Computed values

Calculations on WReAl2 (No. 51) with DFT (r2SCAN) yield a calculated band gap E_g of 0.00 eV. Calculations on ThTi2N4 (No. 13) with DFT (r2SCAN) yield a calculated band gap E_g of 1.57 eV. Calculations on CrMoO3 (No. 148) with hybrid DFT (HSE06) yield a calculated band gap E_g of 2.55 eV. Calculations on H2SCl2O4 (No. 8) with PBE+D3 yield a calculated band gap E_g of 3.04 eV. Calculations on alpha-boron oxide (No. 152) with DD-r²SCANH yield a calculated band gap E_g of 11.06 eV. In experiments on B2O3 (P3121), the band gap is 9.0 eV (α, hexagonal). With DFT (r2SCAN), we obtain for Pd2Ga (Pnma) a calculated band gap E_g of 0.00 eV. With DFT (r2SCAN), we obtain for LuAl2F9 (No. 164) a calculated band gap E_g of 7.37 eV. With DFT (PBE), we obtain for PdP2O6 (No. 53) a calculated band gap E_g of 1.73 eV. Calculations on gamma-copper(I) iodide with DD-RSH-CAM with spin-orbit coupling yield a calculated band gap E_g of 3.61 eV. In experiments on it, the band gap is 2.95 eV (sphalerite, 298 K, direct). Calculations on Ir3GaSnS2 (No. 166) with DFT (r2SCAN) yield a calculated band gap E_g of 0.00 eV. With DFT (r2SCAN), we obtain for VReB (No. 63) a calculated band gap E_g of 0.00 eV. With r²SCAN+rVV10, we obtain for HS2O3Cl3 (No. 1) a calculated band gap E_g of 2.76 eV. With hybrid DFT (HSE06), we obtain for BaMgBeP2 (No. 156) a calculated band gap E_g of 1.48 eV. With hybrid DFT (HSE06), we obtain for TcO3F (pertechnetyl fluoride) (No. 14) a calculated band gap E_g of 3.88 eV. Calculations on LaPtAg2 (No. 63) with DFT (PBE) yield a calculated band gap E_g of 0.00 eV. Calculations on FeVO3(OH) (No. 9) with r²SCAN+U yield a calculated band gap E_g of 1.26 eV. With hybrid DFT (HSE06), we obtain for K2TcO4 (I4/mmm) a calculated band gap E_g of 1.41 eV. Calculations on NaMnPd2O6 (No. 12) with hybrid DFT (HSE06) yield a calculated band gap E_g of 2.35 eV. Calculations on CsZnBr3 (No. 221) with hybrid DFT (HSE06) yield a calculated band gap E_g of 1.41 eV. With DFT (PBE), we obtain for C15 ZrMn2 (No. 227) a calculated band gap E_g of 0.00 eV. With hybrid DFT (HSE06), we obtain for ordered Ba0.5Sr1.5SF2 (No. 6) a calculated band gap E_g of 4.58 eV. Calculations on Li2LuAlO4 (I-42m) with DD-r²SCANH with spin-orbit coupling yield a calculated band gap E_g of 8.17 eV. Calculations on Cs3Sn3Bi (No. 173) with hybrid DFT (HSE06) yield a calculated band gap E_g of 1.49 eV. Calculations on Na2MgI4 (No. 62) with DFT (r2SCAN) yield a calculated band gap E_g of 4.42 eV. Calculations on Cs2TiSe3 (No. 63) with HSEsol yield a calculated band gap E_g of 1.73 eV. Calculations on AuTiF5 (No. 5) with DFT (r2SCAN) yield a calculated band gap E_g of 1.46 eV. With hybrid DFT (HSE06), we obtain for CoS2 (cobalt disulfide) (No. 205) a calculated band gap E_g of 0.00 eV. When it is measured, the band gap is 0 eV (a metal, no gap). Calculations on Mn2BeB2 (No. 127) with DFT (r2SCAN) yield a calculated band gap E_g of 0.00 eV. Calculations on Rb2MnGeCl6 (Fm-3m) with r²SCAN+U yield a calculated band gap E_g of 2.90 eV. With hybrid DFT (HSE06), we obtain for Li2CaGeO4 (lithium calcium germanate) (No. 121) a calculated band gap E_g of 6.22 eV. With hybrid DFT (HSE06), we obtain for K4Ra2SnAs4 (No. 185) a calculated band gap E_g of 1.10 eV. With r²SCAN+rVV10, we obtain for MoO2Br2 (Cc) a calculated band gap E_g of 1.52 eV.